DFT results

[HSE06@PBE] ordered Cd0.75Zn0.25Se [Cm, No. 8], +2% biaxial strain parallel to (010), zero out-of-plane strain: calculated energy band gap = 1.39 eV
[HSEsol] GeSc2SeTe3 [Imm2, No. 44]: calculated energy band gap = 0.58 eV
[HSE06@PBE] ordered In0.5GaAl0.5O3 [R3, No. 146], +1.5% equibiaxial strain in (0001): calculated energy band gap = 3.75 eV
[HSE06] SnSSe [P-3m1, No. 164], cell parameters taken from MoSSe: calculated energy band gap = 0.00 eV; vs observed: SnSSe (alloy, P-3m1): band gap = 1.59 eV (nanostructure, diffuse reflectance)
[LAK] platinum nickel silicide (PtNiSi2) [Pmn2_1, No. 31], uniaxially strained by +0.5% along [010]: calculated energy band gap = 0.00 eV
[PBE+D3(BJ)] TaSSe [P21/m]: calculated energy band gap = 0.00 eV; vs observed: TaSSe (phase not stated): band gap = 0 eV (a metal, no gap)
[PBEsol] zirconium tungsten vanadium oxide (Zr2WVO8) [Cmmm, No. 65], -1.5% biaxial strain parallel to (001), zero out-of-plane strain: calculated energy band gap = 0.00 eV
[rev-vdW-DF2] Hf2Si6C5Ge3 [P3m1, No. 156]: calculated energy band gap = 0.00 eV
[PBEsol] SiGe11 [P3m1, No. 156], under uniaxial strain of +1.5% in the [11-20] direction, other dimensions fixed: calculated energy band gap = 0.00 eV
[r2SCAN] AgInSn intermetallic [F-43m, No. 216]: calculated energy band gap = 0.00 eV
[HSE06] ordered Hf0.5Ti0.5MoO4 [P2/m, No. 10], under uniaxial strain of +1.5% in the [001] direction, other dimensions fixed: calculated energy band gap = 0.00 eV
[HSE06] Sb2SSeTe [R3m, No. 160]: calculated energy band gap = 0.81 eV